| crystal | space group | system | expt. | method | remark | calculated smallest direct gap [eV] |
|---|---|---|---|---|---|---|
| Cd₄Hg₂SSe₅ | P3m1 | - | - | HSE06+D3(BJ) | - | 0.792 |
| Cu₂GaAlSe₄ | I-4 | under uniaxial strain of -1.5% in the [001] direction, other dimensions fixed | - | GGA-PBE | - | 0.459 |
| ScIn₂AlN₄ | P3m1 | - | - | PBEsol0 | - | 2.588 |
| Ge₄Si | Imma | -1.5% equibiaxial strain in (001) | Si0.2Ge0.8 (hexagonal (lonsdaleite, 2H) random alloy, P63/mmc): band gap = 0.57 eV (nanostructure, 4 K, photoluminescence) | GGA-PBEsol | - | 0.269 |
| PZT 50/50 (Pb₂ZrTiO₆) | Pmm2 | +1.5% equibiaxial strain in (001) | - | GGA-PBEsol | doubtful: the cells may differ in a second way, such as a distortion that only some of them made, so their differences needn't come from the stated change | 2.621 |
| MgZn₂O₃ | Imm2 | - | MgZn2O3 (alloy, P63mc): band gap = 3.99 eV (film, optical transmission) | HSE06@PBE | - | 3.265 |
| KNaPt₄Se₃S₃ | Cm | +0.8% equibiaxial strain in (001) | - | HSE06@PBE | - | 1.689 |
| In₂GaAlSb₄ | Cm | - | - | r2SCAN+D3(BJ) | - | 0.380 |